formula, space group, case, method, remark, result, lab value
ordered Sn0.8Ge0.2Te, I4, +3% biaxial strain parallel to (001), HSE06 hybrid DFT, -, theoretical Eg 0.87 eV, -
Co5Ir, P4/mmm, -, MACE-MPA-0 (machine-learned potential), -, heat of formation 0.06 eV atom⁻¹, -
Cd4ZnHgSe5Te, Cm, +3% axial strain along [001] at fixed cross-section, PET-OMat-S (machine-learned potential), -, elastic strain energy 5.197 meV atom⁻¹; longitudinal stress in uniaxial tension (+) or compression (−) 1.819 GPa, -
URu3B2, P6/mmm, -, DFT (PBEsol), -, magnetic moment per atom 0.22 μB per atom, -
MgB2GeO6, R-3, under 2 GPa, HSE06+BSE, -, electron–hole binding energy of the lowest direct excitonic state 0.868 eV; excitation energy of the lowest-lying bright excitonic state 6.090 eV; onset energy of strong light absorption (abs. coeff. 10/μm) 5.960 eV; 589 nm reflectivity 8.644 %; refractive index at 589 nm 1.833, -
helium, Fm-3m, under 4 GPa, HSE06+D3, doubtful: two programs disagree under rVV10, cell length a 3.232 Å; ⟨dNN⟩ 2.285 Å; mean He-site bond distance (CN = 12) 2.285 Å, -
MgCd2Te3, Cc, uniaxially strained by -0.5% along [010], HSE06 hybrid DFT, -, theoretical Eg 2.08 eV, -
C10H8As3O6Nb, C2, -, HSE06+D3, -, theoretical Eg 2.78 eV, -
Ba2BiTaO6, C2/m, -, HSE06 hybrid DFT, -, theoretical Eg 3.53 eV, "Ba2BiTaO6 (R-3): band gap 3.2 eV (film, 40 nm, optical absorption)"
Ag5PO4F2, Amm2, +3% axial strain along [100] at fixed cross-section, HSE06 hybrid DFT, -, ⟨dNN⟩ 2.006 Å; distance from fluorine to the closest atom in its first coordination shell 2.329 Å; largest F–ligand distance in the first coordination shell 2.708 Å, -
lithium trisilicate, Pbcm, uniaxially strained by +0.8% along [100], HSE06 hybrid DFT, doubtful, directionally averaged hole effective mass (harmonic mean) 4.226 m0, -
indium mononitride, P42/mnm, -, TM, -, volume per atom 16.4 Å³/atom, InN (P63mc): volume 15.39 Å³/atom (diffraction)
Ge3Ga2Te6, R-3m, -, r2SCAN+rVV10, -, electronic density of states near the Fermi level (within about 0.4 eV) 0.344 states/eV per atom, -
Rh2CoNiAl4, P4mm, -, r2SCAN meta-GGA, -, electronic density of states near the Fermi level (within about 0.2 eV) 0.291 states/eV per atom; spin polarization P close to the Fermi level 21.55 %; max. atomic spin moment ms 0.869 Bohr magnetons, -
Ag2CdSnTe4, I-42m, uniaxially strained by -2% along [001], r2SCAN meta-GGA, -, volume per atom 33.8 Å³/atom, -
IrSi4O10, P4/ncc, -, HSE06+D3, -, magnetic moment per atom 0.20 μB per atom, -
TiSHCl, R3m, +1.6% biaxial strain in the (0001) plane, rVV10, -, directionally averaged hole effective mass (harmonic mean) 1.369 m0; elastic strain energy 5.103 meV atom⁻¹; mean in-plane stress σ∥ (positive = tensile) 3.302 GPa, -
vanadium(IV) selenide, P63mc, -, vdW-DF2, -, magnetic moment per atom 0.33 μB per atom, -
Sc2TiO3, P-3m1, -, MACE-MPA-0 (machine-learned potential), -, Voigt–Reuss–Hill shear modulus 80.07 GPa; isotropic Young's modulus in the Voigt–Reuss–Hill (VRH) scheme 211.7 GPa; single-crystal elastic constant C11 291.6 GPa; single-crystal elastic constant C12 145.3 GPa; single-crystal elastic constant C13 145.9 GPa; single-crystal elastic constant C33 332.2 GPa, -
ordered CdMnSe0.5Te1.5, P3m1, -, r2SCAN meta-GGA, -, magnetic moment per atom 1.25 μB per atom, -
Hf4Si2CN, P-3m1, -, MACE-MPA-0 (machine-learned potential), -, bulk modulus 157 GPa, -
TaZn2, Fd-3m, -, r2SCAN meta-GGA, -, bulk modulus 169 GPa, -
Li2HgSiS3Se, Cm, -, MACE-MPA-0 (machine-learned potential), -, softest optical mode frequency at q = 0 (negative if unstable) 43.44 cm-1, -
auric chloride, P21/c, +2% biaxial strain parallel to (001), r2SCAN+D3(BJ), -, cell length a 6.602 Å; b-axis lattice constant 11.15 Å; c 6.256 Å; theoretical density 4.776 g/cm^3; ⟨dNN⟩ 2.283 Å; distance from gold to the closest atom in its first coordination shell 2.257 Å, "AuCl3 (P21/c): a = 6.57, b = 11.04, c = 6.44 Å (X-ray cell quoted from Acta Cryst. 11, on the paper's own axes); unstrained AuCl3 (P21/c): density 4.7 g/cm³"